When W2MoO6 (P3m1) is calculated with r2SCAN+rVV10, the atomic volume is 11 Å³/atom.
We ran PBE0 on Sn3N4 (P31c) and found that its theoretical lowest direct band-gap energy E_dir is 2.252 eV. Experiment gives Sn3N4 (Fd-3m) a band gap of 1.6 eV (powder, soft X-ray absorption and emission spectroscopy).
We ran vdW-DF-cx on ordered Sn0.5Ge0.5O (P4/nmm) and found that its lowest ω_opt(Γ) (< 0 if imaginary) is 48.47 cm-1.
We ran rSCAN on γ-CuI (F-43m) and found that its theoretical bandgap energy is 1.5 eV. In experiments on it, the band gap is 3.1 eV (zincblende).
We ran DFT-PBEsol on Sc2GeSiO7 (Cm) and found that its low-frequency dielectric constant is 12.
We ran PET-OMat-S (machine-learned potential) on ordered CsPbCl1.5Br1.5 (P4mm) and found that its enthalpy of formation is -1.6 eV/atom.
We ran PBE0@PBE on a sheet of GaS (+3% uniaxial strain in its plane, at right angles to a shortest lattice vector) and found that its E_vac − E_VBM is 7.1 eV.
When ordered Hf0.75Ti0.25O2 (P-42m) (on the lattice of Hf3ZrO8) is calculated with DFT-PBEsol (remark: doubtful), the reciprocal of the direction-averaged inverse hole effective mass is 2.551 m_0.
When ReSTe (F-43m) is calculated with optB88-vdW, the atomic volume is 22 Å³/atom. In the lab, it shows a volume of 21.11 Å³/atom (296 K, diffraction).
When RbAlO2 (Fd-3m) (on the lattice of CsAlO2) is calculated with WC, the arithmetic mean of the Voigt and Reuss shear moduli is 40.13 GPa, the Hill Young's modulus EH is 104.1 GPa, the second-order elastic constant C11 is 108.0 GPa, the second-order elastic constant C12 is 74.02 GPa and the second-order elastic constant C44 is 70.42 GPa.
When SnAl2HfO6 (P4/mmm) (at 6 GPa) is calculated with HSE06@PBE, the theoretical bandgap energy is 2.7 eV.
When CuPb3O4 (Fmm2) (on the lattice of CuSn3O4) is calculated with rev-vdW-DF2 (remark: doubtful), the average electron effective mass is 0.61 m_0.
When La2Cl3I3 (Amm2) (+1.5% uniaxial strain along [100]) is calculated with optB88-vdW, the atomic volume is 33 Å³/atom.
When Pd3PtGe2Si2 (Pm) is calculated with MACE-MPA-0 (machine-learned potential), the atomic volume is 16 Å³/atom.
When WRu2Co (P4/mmm) (on the lattice of TaRu2Co) is calculated with rSCAN, the D(E) averaged from about 0.2 eV below to about 0.2 eV above EF is 0.743 states/eV per atom, the mean magnitude of the group velocity on the Fermi surface is 4.392 10⁵ m/s, the spin polarization near EF is -24.97 % and the maximum atom-resolved spin moment is 0.749 μ_B.
We ran rVV10 on Mo2SSe3 (P-3m1) (+1.5% biaxial strain in the (0001) plane) and found that its reciprocal of the direction-averaged inverse hole effective mass is 0.853 m_0, its strain energy is 5.606 meV atom⁻¹ and its ⟨σ∥⟩ (tension positive) is 2.980 GPa.